First-principles data

- Ti$_3$ZnAl$_6$ (Cmmm), non-spin-polarized: r²SCAN bulk modulus 117 GPa
- Mn$_3$O$_4$ (I4$_1$/amd): GGA-PBE energy of formation -1.60 eV per atom [measured: formation enthalpy = -1387 kJ/mol (298 K)]
- W2FeCoP2 (Pmc21): GGA-PBE volume 12.2 Å³ per atom
- LaAlI (P-3m1): r2SCAN+rVV10 volume 33.5 Å³ per atom
- Ba$_2$ScMoO$_6$ (Fm-3m): GGA-PBE energy of formation -2.83 eV per atom
- K$_2$Ag$_4$Se$_3$ (C2/m): GGA-PBE volume 25.9 Å³ per atom [measured: volume = 24.69 Å³/atom (diffraction)]
- FePtGe$_2$ (P2$_1$/m): r2SCAN with spin-orbit coupling, self-consistent self-consistent anisotropy constant K in r2SCAN 1.83 MJ/m³, self-consistent anisotropy energy per magnetic atom in r2SCAN 0.689 meV
- LBO (LiB$_3$O$_5$) (Pna2$_1$): HSE calculated least direct gap 8.32 eV, density 2.47 g/cm³, energy above competing phases 6 meV/atom [measured: band gap = 7.75 eV (298 K, direct), density = 2.47 g/cm³ (single crystal, X-ray density, X-ray diffraction)]
- AgSbF$_9$ (P1): r2SCAN+rVV10 net moment 0.00 μB per atom
- AgMn(SO$_4$)$_2$ (C2/m): r2SCAN+U largest atomic moment 3.64 μB, magnetisation 0.30 T, size of the spin polarisation at Fermi level 100 %, lead of parallel spins over the best other order 6 meV per magnetic atom
- Sr$_2$CrO$_3$ (Immm), transition: Néel: r2SCAN linear response Curie-Weiss temperature by linear response -690 K, magnon bandwidth by linear response 107 meV, magnon speed by linear response 48.3 km/s
- Rh$_2$AsSe$_3$ (P2$_1$): r2SCAN+rVV10 net moment 0.00 μB per atom
- LaZnGa (P63mc): r²SCAN bulk modulus 66 GPa
- LiTl2YCl6 (Fm-3m): HSE calculated band gap 5.33 eV
- CaZn$_2$ (I4$_1$/amd): GGA-PBE calculated band gap 0.00 eV
- Rb$_3$Cd$_2$F$_7$ (I4/mmm): r²SCAN net moment 0.00 μB per atom